First-principles data

## hexagonal N2WZr (space group P-6m2)
DFT-r2SCAN results
remark: doubtful: it includes the strain energy of another functional's geometry
ΔHf: -0.9 eV/atom

## monoclinic Si4TaV (space group C2/m)
DFT-PBEsol results
remark: doubtful: the average over energy may be far from the value at the Fermi level itself, and can even change the other way
density of states within about 0.2 eV of the Fermi energy: 0.336 states/eV per atom

## Li2TaPO6 (space group P4/m), at 4 GPa
DFT-PBE results
mean atomic volume: 10 Å³/atom

## cubic CuZr (space group Pm-3m), -1.5% biaxial strain in the (111) plane
DFT (LDA) results
remark: doubtful
avg. in-plane stress (+ = tension): -3.053 GPa

## AgCuNiSn (space group F-43m)
DFT-r2SCAN results
density of states within about 0.2 eV of the Fermi energy: 0.392 states/eV per atom
⟨vF⟩: 8.563 10⁵ m/s

## wurtzite CdSe (space group P63mc), +1.5% biaxial strain in the (0001) plane
Stillinger-Weber (force field) results
mean atomic volume: 28 Å³/atom
lab value: unstrained CdSe (P63mc): volume 28.05 Å³/atom (diffraction)

## orthorhombic O4TiZr (space group Cmmm)
DFT (LDA) results
computed smallest direct gap: 2.261 eV
lab value: O4TiZr (alloy, Pbcn): band gap 3.65 eV (diffuse reflectance at room temperature)

## orthorhombic CuInO6Sn2 (space group Pmm2)
MACE-MPA-0 (machine-learned potential) results
ΔHf: -1.3 eV/atom

## tetragonal Fe2LiNaP2 (space group P4mm), +1% biaxial strain in the (001) plane
SCAN results
density of states within about 0.2 eV of the Fermi energy: 0.395 states/eV per atom

## monoclinic CdMg2S4Zn (space group Cm)
DFT-PBEsol results
polycrystalline transverse sound velocity: 2.460 km s⁻¹
Debye temperature from elastic constants: 293.2 K

## Cl3Y, isolated sheet, +0.75% biaxial strain in its plane
DFT-PBE results
conduction band minimum below the vacuum level: 3.2 eV

## trigonal Cr2O9Sr3Ti (space group P-3m1)
DFT-r2SCAN results
computed band gap on the k-point mesh, which may exceed the true gap (0 if below 0.1 eV): 0.00 eV

## rhombohedral Fe2HfO6Sr (space group R3), +1% biaxial strain in the (0001) plane
DFT-r2SCAN results
lattice strain perpendicular to the (0001) planes: -0.843 %

## MgZn3O4 (space group P3m1), +4.5% uniaxial strain along [0001], other dimensions held
rigid-ion Morse (force field) results
strain energy Es: 12.45 meV atom⁻¹
uniaxial tensile stress (negative in compression): 7.617 GPa

## monoclinic H2O3PRbTe (space group Cm)
DFT-PBEsol results
mean atomic volume: 17 Å³/atom

## hexagonal YZn5 (space group P6/mmm)
SevenNet-l3i5 (machine-learned potential) results
ΔHf: -0.3 eV/atom

## triclinic B6Ba3Ge2O16 (space group P-1), +1% biaxial strain in the (001) plane
DFT-PBEsol results
mean atomic volume: 12 Å³/atom
lab value: unstrained B6Ba3Ge2O16 (P-1): volume 11.74 Å³/atom (293 K, diffraction)

## rhombohedral Co2Ni3Si10 (space group R-3m), +0.8% biaxial strain in the (0001) plane
DFT-PBE results
density of states within about 0.4 eV of the Fermi energy: 0.228 states/eV per atom

## trigonal MgO3Zn2 (space group P-3m1), at 6 GPa
HSEsol results
computed smallest direct gap: 3.614 eV
lab value: MgO3Zn2 (alloy, P63mc): band gap 3.99 eV (film, optical transmission)

## tetragonal GaMn2NNi (space group P4/mmm)
DFT-PBE results
density of states within about 0.2 eV of the Fermi energy: 0.557 states/eV per atom
spin polarization near EF: 1.22 %
largest atomic spin magnetic moment: 1.561 μ_B

## In2GaAlN4 (space group Cm), +0.75% uniaxial strain along [100]
DFT-PBEsol results
longest Al bond length in the first coordination shell: 1.978 Å
avg. transverse strain εT: -0.185 %

## monoclinic Co4Hf3Ni2Si6 (space group C2/m)
PET-OMat-S (machine-learned potential) results
mean atomic volume: 13 Å³/atom

## cubic Ag2InMg (space group Fm-3m), -1.5% uniaxial strain along [111]
DFT-PBE results
mean atomic volume: 19 Å³/atom

## hexagonal Se2Zn (space group P63/mmc)
revPBE+D3(BJ) results
remark: doubtful
density of states within about 0.2 eV of the Fermi energy: 0.621 states/eV per atom

## monoclinic C4MoTaZr2 (space group C2/m), -3% biaxial strain in the (100) plane
DFT-PBE results
density of states within about 0.2 eV of the Fermi energy: 0.306 states/eV per atom
strain energy Es: 38.80 meV atom⁻¹
avg. in-plane stress (+ = tension): -18.22 GPa

## cubic PdSi (space group Pm-3m), at 1.5 GPa
DFT-r2SCAN results
density of states within about 0.2 eV of the Fermi energy: 0.297 states/eV per atom
⟨vF⟩: 9.926 10⁵ m/s

## Sr4As2O (space group I4/mmm)
mBJ results
computed smallest direct gap: 1.853 eV

## wurtzite InSb
PET-OMat-S (machine-learned potential) results
c44: 16.31 GPa
Poisson's ratio νH in the Hill approximation: 0.292
empirically predicted hardness HV: 2.910 GPa
polycrystalline P-wave velocity: 3.495 km s⁻¹
polycrystalline transverse sound velocity: 1.893 km s⁻¹
Debye temperature from elastic constants: 189.6 K
lab value: InSb (F-43m): Poisson's ratio 0.298 (isotropic average of measured elastic constants), Knoop hardness 2.16 GPa, longitudinal speed of sound 3.4 km/s, transverse speed of sound 1.91 km/s (293 K); InSb (phase not stated): Debye temperature 205 K (listed as high-temperature value)

## Ge5SiN8 (space group I-4), +1% biaxial strain in the (001) plane, other dimensions held
PET-OMat-S (machine-learned potential) results
strain energy Es: 3.010 meV atom⁻¹
avg. in-plane stress (+ = tension): 4.162 GPa

## cubic OZn (space group F-43m)
rigid-ion Morse (force field) results
mean atomic volume: 12 Å³/atom
lab value: OZn (P63mc): volume 11.90 Å³/atom (293 K, diffraction)

## S (space group P3121)
DFT-PBEsol results
mean atomic volume: 25 Å³/atom
lab value: S (Fddd): volume 25.52 Å³/atom (diffraction)

## tetragonal B2Cu2O6Sr (space group I4/mcm), +3% biaxial strain in the (100) plane, other dimensions held
RPBE+U results
remark: not the ground state; doubtful
largest atomic spin magnetic moment: 0.719 μ_B